tantalum metal (Im-3m), (110) in-plane biaxial strain of +1.5%; DFT (PBEsol) (remark: doubtful); energy relative to the unstrained cell 7.282 meV/atom
WMo5N6 (C2/m); r2SCAN meta-GGA; volume 10 Å³/atom
TaNbP2 (Imm2), (001) in-plane biaxial strain of +1%; DFT (PBEsol); volume 16 Å³/atom
TiNiSi4 (R-3m); MACE-MPA-0 (machine-learned potential); formation energy -0.3 eV/atom
PtCo2Si6 (Immm); PET-OMat-S (machine-learned potential); bulk modulus 167 GPa
PtPdSi2 (Pmn2_1), (001) in-plane biaxial strain of -2%; DFT (PBE); volume 15 Å³/atom
HgMg3S3Se (P3m1); SevenNet-0 (machine-learned potential); shear modulus (Hill average) 15.96 GPa; Young's modulus (Hill average) 43.03 GPa; elastic constant C11 69.24 GPa; elastic constant C12 38.54 GPa; elastic constant C13 32.05 GPa; elastic constant C33 81.04 GPa
Sr2ZrSnO6 (P4/mbm); AM05; theoretical smallest direct gap 2.801 eV
SrTl (Pm-3m); PBE+D3; elastic constant C44 21.53 GPa; Poisson's ratio (Hill average) 0.243; longitudinal speed of sound in a polycrystal 2.442 km/s; transverse speed of sound in a polycrystal 1.423 km/s; elastic Debye temperature 145.0 K
HfZr2TiO8 (C222), (001) in-plane biaxial strain of +2%; DFT (PBEsol); theoretical band gap 3.0 eV
Hf2VN3 (P2/m), (001) in-plane biaxial strain of +1.2%; MACE-MPA-0 (machine-learned potential); energy relative to the unstrained cell 3.897 meV/atom; mean in-plane stress, positive in tension 4.722 GPa
β-diindium triselenide (R-3m); PBE+D3(BJ); lowest optical phonon at the zone centre (negative if imaginary) -55.73 cm⁻¹
Ga2AlAs3 (I-4m2); TPSS; theoretical smallest direct gap 0.921 eV
Sc5In2N7 (R-3m); DFT (PBE); volume 12 Å³/atom
PbSnNb2O6 (P4/mmm); DFT-LDA; volume 13 Å³/atom
CoNiGeSi (Pmm2), +0.8% uniaxial strain parallel to [001]; DFT (PBE) (remark: doubtful: it relaxed to a cell whose proportions differ from the given one's by over 8%); density of states within about 0.2 eV of the Fermi level 0.572 states/eV per atom; mean Fermi velocity 2.935 10⁵ m/s; energy relative to the unstrained cell 0.648 meV/atom; uniaxial stress, positive in tension 2.133 GPa
B2 PdLi; optB86b-vdW; density of states within about 0.2 eV of the Fermi level 0.346 states/eV per atom; mean Fermi velocity 7.483 10⁵ m/s
MgZnO2 (R3m), (0001) in-plane biaxial strain of -1.2%; rigid-ion Morse (force field); volume 12 Å³/atom
Pb2TiNbO6 (P4/mmm); DFT-LDA; density of states within about 0.2 eV of the Fermi level 0.242 states/eV per atom
Nb3W2Mo (P3m1), -1.6% uniaxial strain parallel to [11-20]; DFT (PBE); density of states within about 0.2 eV of the Fermi level 0.642 states/eV per atom; energy relative to the unstrained cell 3.018 meV/atom; uniaxial stress, positive in tension -3.317 GPa
Al4P3As (Amm2), uniaxial [010] strain of +2.4%, laterally clamped; r2SCAN meta-GGA; lowest optical phonon at the zone centre (negative if imaginary) 96.74 cm⁻¹; mean electronic relative permittivity 7.589; long-wavelength refractive index (mean over directions) 2.755
FePtNi2 (P2/m); EAM (force field); bulk modulus 190 GPa
α-cristobalite SiO2 (P41212), at 3 GPa; DFT (PBEsol); change in volume -15.78 %
Bi2SeTe2, 2D sheet; HSEsol (remark: doubtful); electron affinity 4.8 eV
Cd4SSe2Te (Pm), (001) in-plane biaxial strain of -1%; PET-MAD-S 1.6 (machine-learned potential); energy relative to the unstrained cell 1.193 meV/atom; mean in-plane stress, positive in tension -0.651 GPa
nickel disilicide (Fm-3m); DFT (PBEsol); volume 13 Å³/atom; vs experimental value: volume = 13.17 Å³/atom (diffraction)
RuAg2 (Fm-3m); PET-OMat-S (machine-learned potential); volume 20 Å³/atom
WReS4 (Cm); DFT (PBEsol); density of states within about 0.2 eV of the Fermi level 0.453 states/eV per atom
Sn2Si3Ge5 (R3m); DFT (PBE); lattice constant a 4.136 Å; lattice constant c 50.74 Å; density 4.537 g/cm³; mean distance to the nearest neighbour 2.475 Å; shortest distance from Sn to its first shell of neighbours 2.599 Å; longest distance from Sn to its first shell of neighbours 2.680 Å
wurtzite indium(III) phosphide; GFN1-xTB (tight binding); lowest optical phonon at the zone centre (negative if imaginary) 46.27 cm⁻¹
Al4PAs3 (R3m), (0001) in-plane biaxial strain of +3%; AM05; energy relative to the unstrained cell 19.37 meV/atom; mean in-plane stress, positive in tension 4.437 GPa
MgSe2O5 (C2/c); DFT (PBEsol); lowest optical phonon at the zone centre (negative if imaginary) 66.65 cm⁻¹